Computed values

Compound & Space group & Functional & Remark & Formation enthalpy [eV/atom] & experimental value \\
\hline
Hg₄Se₃Te & P3m1, No. 156 & SevenNet-0 (machine-learned potential) & - & -0.2 & - \\
15R-zinc sulphide & - & GGA-PBEsol & - & -0.8 & ZnS (phase not stated): formation enthalpy -206 kJ/mol (298 K) \\
C14 TiCr₂ & - & PET-OMat-S (machine-learned potential) & - & -0.1 & - \\
SnPtS₂Se₂ & C2/m, No. 12 & r²SCAN+rVV10 & doubtful: it includes the strain energy of another functional's geometry & -0.5 & - \\
Pb₃GeSn₂ & Imm2, No. 44 & r²SCAN & - & 0.2 & - \\
GeHf₂O₆ & C2, No. 5 & MACE-MPA-0+D3(BJ) (machine-learned potential) & - & -3.0 & - \\
GeSi₇ & P4̄3m, No. 215 & PW91 & - & 0.0 & - \\
TiSi₃O₈ & P3m1, No. 156 & MACE-MPA-0 (machine-learned potential) & - & -3.0 & - \\
TiPtSe₄ & P2/m, No. 10 & PBE+D3(BJ) & - & -0.7 & - \\
iron ditelluride (FeTe₂) & P6₃/mmc, No. 194 & DFT-LDA & doubtful: it includes the strain energy of another functional's geometry & 0.0 & FeTe2 (Pnnm): formation enthalpy -17.2 kcal/mol (298 K) \\
WMoN₂ & P3m1, No. 156 & GGA-PBEsol & doubtful: it includes the strain energy of another functional's geometry & -0.5 & - \\
AlB₂N₂As & Cm, No. 8 & rVV10 & - & -0.4 & - \\
MgCd3Se2Te2 & P3m1 & GGA-PBE & - & -0.7 & - \\
KNbWO₆ & Imma, No. 74 & r²SCAN & - & -2.6 & - \\
WMoC & R3m, No. 160 & GGA-PBEsol & - & -0.1 & - \\
zircon-type LuPO4 & I41/amd & MACE-MPA-0+D3(BJ) (machine-learned potential) & - & -3.3 & formation enthalpy -1956 kJ/mol (powder, 298.15 K, oxide-melt solution calorimetry) \\
ThCu₂H₂ & P6/mmm, No. 191 & GGA-PBEsol & - & -0.3 & - \\
PbBi₂Te₄ & I4̄m2, No. 119 & PET-MAD-S 1.6 (machine-learned potential) & - & -0.2 & PbBi2Te4 (R-3m): formation enthalpy -150 kJ/mol \\
Li₂FeSe₃ & C2/m, No. 12 & GGA-PBEsol & - & -0.7 & - \\
Tb₂Fe₁₇C & C2/m, No. 12 & GGA-PBE & - & 0.0 & - \\
CuAl2-type Ta₂Ni & I4/mcm, No. 140 & GGA-PBE & doubtful: it includes the strain energy of another functional's geometry & -0.2 & - \\
YIn₃O₆ & R3, No. 146 & DFT-LDA & doubtful: it includes the strain energy of another functional's geometry & -2.3 & - \\
MgZn₄O₅ & Cm, No. 8 & SevenNet-l3i5 (machine-learned potential) & - & -1.7 & - \\
LiYCu4 & F-43m & GGA-PBE & - & -0.2 & - \\